First-principles data

orthorhombic Bi4La3Y [Cmmm, orthorhombic], under +6.75% shear between [100] and [001]
functional: AM05
density of states within about 0.2 eV of the Fermi level: 0.149 states/eV per atom

tetragonal AuBaPb3 [I4mm, tetragonal]
functional: r²SCAN
density of states within about 0.2 eV of the Fermi level: 0.341 states/eV per atom

trigonal Pt2S2Se4Ti [P3m1, trigonal]
functional: vdW-DF-cx
density of states within about 0.2 eV of the Fermi level: 0.244 states/eV per atom

trigonal Au2CaGa2Sc [P-3m1, trigonal], external pressure of 8 GPa
functional: r²SCAN
density of states within about 0.2 eV of the Fermi level: 0.354 states/eV per atom

ZnSc2InN [P4/mmm]
functional: rev-vdW-DF2
density of states within about 0.2 eV of the Fermi level: 0.372 states/eV per atom

CrMo4 [R-3m]
functional: MGGAC
density of states within about 0.2 eV of the Fermi level: 0.628 states/eV per atom

rhombohedral SY4 [R-3m, rhombohedral]
functional: GGA-PBEsol
density of states within about 0.2 eV of the Fermi level: 1.122 states/eV per atom

tetragonal ordered In0.5Ga0.5As0.5Sb0.5 [P4mm, tetragonal], (001) plane strained biaxially by +1.5%
functional: HISS+SOC
density of states within about 0.2 eV of the Fermi level: 0.292 states/eV per atom
mean Fermi velocity: 9.395 10⁵ m/s
energy relative to the unstrained cell: 3.766 meV/atom
mean in-plane stress, positive in tension: 1.565 GPa

tetragonal Al5Ti3 [P4/mmm, tetragonal], in the Ti3Pd5 lattice
functional: r2SCAN+SOC
density of states within about 0.2 eV of the Fermi level: 1.061 states/eV per atom

orthorhombic MoSi2V [Pmm2, orthorhombic], in the TiMoSi2 lattice
functional: HSE
density of states within about 0.2 eV of the Fermi level: 0.527 states/eV per atom
mean Fermi velocity: 5.101 10⁵ m/s

tetragonal AgPdY2 [P4/mmm, tetragonal]
functional: WC+SOC
density of states within about 0.2 eV of the Fermi level: 0.777 states/eV per atom

TiCu4Al [Cmmm]
functional: r2SCAN+SOC
density of states within about 0.2 eV of the Fermi level: 0.289 states/eV per atom

rhombohedral Al2AsIn2N3 [R3m, rhombohedral]
functional: HSE
density of states within about 0.2 eV of the Fermi level: 0.121 states/eV per atom

trigonal AlAs2In2N [P3m1, trigonal]
functional: GGA-PBEsol
density of states within about 0.2 eV of the Fermi level: 0.109 states/eV per atom

tetragonal PdRh2Ru [P4/mmm, tetragonal]
functional: rev-vdW-DF2
density of states within about 0.2 eV of the Fermi level: 1.163 states/eV per atom
mean Fermi velocity: 4.363 10⁵ m/s

Fe5Ge [P-3m1]
functional: LDA
density of states within about 0.2 eV of the Fermi level: 0.971 states/eV per atom
spin polarisation near the Fermi level: -3.94 %
largest spin moment on one atom: 2.256 μB

AlB2-type B2Hf [P6/mmm, hexagonal], -1% [1-100] uniaxial strain
functional: r²SCAN
density of states within about 0.2 eV of the Fermi level: 0.089 states/eV per atom
energy relative to the unstrained cell: 1.845 meV/atom
uniaxial stress, positive in tension: -6.067 GPa

tetragonal AlCuIr2 [P4mm, tetragonal]
functional: TM
density of states within about 0.2 eV of the Fermi level: 0.762 states/eV per atom
mean Fermi velocity: 3.418 10⁵ m/s

orthorhombic FeN2 [Pnnm, orthorhombic]
functional: r²SCAN
remark: doubtful: it relaxed to a cell whose proportions differ from the given one's by over 8%
density of states within about 0.2 eV of the Fermi level: 0.279 states/eV per atom
spin polarisation near the Fermi level: -41.51 %
largest spin moment on one atom: 2.015 μB

face-centered cubic Ir
functional: GGA-PBEsol
density of states within about 0.2 eV of the Fermi level: 0.897 states/eV per atom
mean Fermi velocity: 8.010 10⁵ m/s
Drude plasma energy (mean over directions): 10.72 eV
resistivity times mean free path, ρλ (mean over directions): 3.688 10⁻¹⁶ Ω m²
experimental value: Ir (Fm-3m): product of resistivity and mean free path = 3.8 10⁻¹⁶ Ω m² (film, 295 K, by Fuchs' model, Fuchs-Sondheimer fit of resistivity against thickness)

Sc3Cu2Zn [P4/mmm], -0.5% uniaxial strain along [110]
functional: GGA-PBEsol
density of states within about 0.2 eV of the Fermi level: 0.748 states/eV per atom
energy relative to the unstrained cell: 0.085 meV/atom
uniaxial stress, positive in tension: -0.614 GPa

tetragonal AsBaBiMn2 [I4mm, tetragonal]
functional: GGA-PBEsol
remark: not the ground state
density of states within about 0.2 eV of the Fermi level: 0.646 states/eV per atom
spin polarisation near the Fermi level: -21.36 %
shear modulus (Hill average): 35.77 GPa
Young's modulus (Hill average): 90.61 GPa
elastic constant C11: 107.2 GPa
elastic constant C12: 50.18 GPa

tetragonal HfIr2TiY [I-4m2, tetragonal]
functional: LDA
density of states within about 0.2 eV of the Fermi level: 0.907 states/eV per atom

monoclinic Mg2N4TaTi [P2/m, monoclinic]
functional: PBEsol+SOC
density of states within about 0.2 eV of the Fermi level: 0.247 states/eV per atom